Calculated properties

r²SCAN run on F6HgMgNa2 in R3, -0.5% uniaxial strain along [1-100] (remark: without LO-TO splitting) finished: maximum zone-center phonon frequency (no LO-TO splitting) = 460 cm⁻¹
r²SCAN run on CaF6NaSc in P3 (remark: without LO-TO splitting) finished: maximum zone-center phonon frequency (no LO-TO splitting) = 457 cm⁻¹
PBEsol run on GeP2Zn in P-4m2, +3% biaxial strain in the (001) plane, other dimensions held (remark: without LO-TO splitting) finished: maximum zone-center phonon frequency (no LO-TO splitting) = 344 cm⁻¹ [lab value: unstrained GeP2Zn (I-42d): highest zone-centre phonon 399 cm⁻¹ (optical phonon spectroscopy)]
r²SCAN run on MgSrZn2 in R-3m, on the lattice of SrMgCu2 (remark: without LO-TO splitting) finished: maximum zone-center phonon frequency (no LO-TO splitting) = 319 cm⁻¹